Calculated properties

## Ni6AlGe in P4/mmm, No. 123
DFT-r2SCAN results
average volume per atom: 11.0 A^3/atom

## BiSb2Te4 in R-3m, No. 166
r²SCAN+rVV10 results
average volume per atom: 32.8 A^3/atom

## Sc4Mn4Si7 in I4/mmm
DFT-r2SCAN results
average volume per atom: 14.9 A^3/atom

## FeNi4Zn3 in P4/mmm, No. 123
DFT-r2SCAN results
average volume per atom: 11.5 A^3/atom

## potassium orthovanadate in Pnma, No. 62, no spin
r²SCAN+U results
average volume per atom: 17.4 A^3/atom
measured: K3VO4 (I-42m): volume = 17.82 Å³/atom (diffraction)

## Ti3GeC2 in P63/mmc, no spin
DFT-r2SCAN results
average volume per atom: 12.3 A^3/atom

## CuGeAsSe in Pca2_1, No. 29
DFT-r2SCAN results
average volume per atom: 21.7 A^3/atom

## MgPdAu4 in C2/m, No. 12
DFT-r2SCAN results
average volume per atom: 16.9 A^3/atom